* CaNiSi<sub>3</sub> in I4mm, tetragonal: PET-OMat-S (machine-learned potential) minimum optical phonon frequency ω<sub>min</sub> at the Γ point (imaginary modes negative) 150.9 cm^-1
* Rb<sub>2</sub>CN<sub>2</sub> in C2/m, monoclinic, Al<sub>C</sub>, 1 in 7: PBEsol total spin magnetic moment of the cell 1 μB, largest atomic spin magnetic moment 0.277 μB
* Pt<sub>2</sub>NiCuAl<sub>6</sub> in P3m1, trigonal, (11-20) slab, 6.2 Å film: PBEsol work function 4.74 eV
* HfTi<sub>2</sub>O<sub>6</sub> in P1, triclinic, neutral V<sub>O</sub> (site 1 of 6), 36-atom cell, from the pure elements: HSE06 E<sub>f</sub> 4.74 eV
* CoRuP<sub>2</sub> in P2<sub>1</sub>/m, monoclinic, (001) slab, 11.5 Å film: optPBE-vdW (remark: doubtful) density of states within about 0.2 eV of the Fermi energy 0.515 states/eV per atom
* HfZr3S8, Te substituting for S (next to 3 Zr) in a sheet, 1 in 24: PBEsol conduction band minimum below the vacuum level 5.34 eV
* B-Ta<sub>2</sub>O<sub>5</sub>, neutral V<sub>O</sub> (site 3 of 3), 28-atom cell: DD-RSH-CAM calculated largest gap near E<sub>F</sub> 2.947 eV, calculated gap between the highest occupied and lowest unoccupied levels 1.705 eV [experiment: undoped Ta2O5 (Amm2): band gap 4.0 eV (powder, diffuse reflectance)]
* CaPdBi in F-43m, (110) surface, 9.5 Å film: r2SCAN γ<sub>surf</sub> 0.73 J m-2
* FrLiPo in P4/nmm, tetragonal, (100) slab, 15.4 Å film: PBEsol conduction band minimum below the vacuum level 2.49 eV
* SrPdO3 in Cmcm: r2SCAN (remark: doubtful) electron effective mass m* 1.32 m_0
* FeCo<sub>4</sub>Ni<sub>2</sub> in Cm, monoclinic: PET-OMat-S (machine-learned potential) volume 10.9 Å3/atom
* Ru<sub>2</sub>PtNiAl<sub>4</sub> in P4/mmm, tetragonal, (110) slab, 10.6 Å film: r2SCAN γ<sub>surf</sub> 2.02 J m-2
* Sr2MgIn7 in P-4m2, neutral Sr interstitial, 40-atom cell: HISS density of states within about 0.4 eV of the Fermi energy 0.256 states/eV per atom
* IrPt<sub>11</sub>Pd<sub>8</sub>Si<sub>10</sub> in C2, monoclinic: HSEsol density of states within about 0.4 eV of the Fermi energy 0.293 states/eV per atom
* IrPd<sub>3</sub>Al<sub>4</sub> in R3, rhombohedral, Ag<sub>Ir</sub>, 1 in 4: HSE06 substitution energy 1.47 eV
* Sc<sub>3</sub>Zn<sub>4</sub>Al<sub>2</sub> in C2/m, monoclinic, (010) slab, 4.3 Å film: PET-OMAD-S (machine-learned potential) (remark: doubtful: the cells may differ in a second way, such as a distortion that only some of them made, so their differences needn't come from the stated change) γ<sub>surf</sub> 1.40 J m-2
* SrScSb in P4/nmm, (100) surface, 4.5 Å film: HSE06 conduction band minimum below the vacuum level 2.65 eV
* Cu<sub>2</sub>ZrSSeTe in P-1, triclinic, Bi<sub>Te</sub>, 1 in 4: r²SCAN+SOC calculated gap between the highest occupied and lowest unoccupied levels 0.000 eV
* In<sub>2</sub>Ga<sub>2</sub>P<sub>3</sub>As in Pm, monoclinic, Pb<sub>In</sub> (site 1 of 4), 1 in 8: BEEF-vdW (remark: doubtful: it includes the strain energy of another functional's geometry) substitution energy 1.42 eV
* CuAgCl<sub>8</sub> in C2, monoclinic: PBEsol+DMFT calculated energy band gap 0.30 eV
* OsAl, (110) thin film, about 11 Å thick, with Fe for the outermost Os: HSE06 (remark: doubtful: the cells may be in different spin or electronic states, so their differences needn't come from the stated change) density of states within about 0.2 eV of the Fermi energy 0.395 states/eV per atom, spin polarization near E<sub>F</sub> -15.88 %
* U2Pt2In in P4/mbm, (100) surface, 11.5 Å film: PBEsol+SOC (remark: not the ground state) density of states within about 0.2 eV of the Fermi energy 2.345 states/eV per atom, largest atomic spin magnetic moment 2.213 μB, maximum absolute local orbital moment 2.822 μB
* ordered Sc<sub>0.5</sub>Al<sub>0.5</sub>N in P4mm, tetragonal, Ca<sub>Sc</sub> (site 1 of 3), 1 in 12: HSE06 (remark: doubtful: it includes the strain energy of another functional's geometry) substitution energy 5.38 eV
* TiNbSb in I4mm, tetragonal, (100) slab, 3.5 Å film: PBEsol work function 3.79 eV
* Pt<sub>2</sub>B, (010) thin film, about 8 Å thick: HSE06 (remark: doubtful) density of states within about 0.2 eV of the Fermi energy 0.211 states/eV per atom
* Ca5Bi3 in P63/mcm: HSE06 density of states within about 0.4 eV of the Fermi energy 0.230 states/eV per atom
* Ca<sub>2</sub>ZnO<sub>3</sub> in Cmc2<sub>1</sub>, orthorhombic: HSE12s (remark: doubtful) hole eff. mass (directional harmonic avg.) 2.182 m_0
* Ba2NH in P-3m1: r2SCAN lattice constant a 3.913 angstrom, unit-cell edge length c 6.935 angstrom
* Cd<sub>2</sub>ZnTe<sub>3</sub> in C2, monoclinic, (100) slab, 6.7 Å film: r²SCAN+D4 VBM depth below vacuum 5.49 eV
* ordered Mg<sub>0.2</sub>Cd<sub>0.8</sub>O, (001) thin film, about 9 Å thick, with Ca for the outermost Cd: PBEsol conduction band minimum below the vacuum level 2.35 eV
* YNiIn in P-62m, hexagonal, (10-10) slab, 12.7 Å film: WC (remark: doubtful: it includes the strain energy of another functional's geometry) γ<sub>surf</sub> 1.66 J m-2
* Cs<sub>2</sub>BeO<sub>2</sub> in C2/m, monoclinic: HSE06 calculated largest gap near E<sub>F</sub> 3.811 eV, calculated gap between the highest occupied and lowest unoccupied levels 3.811 eV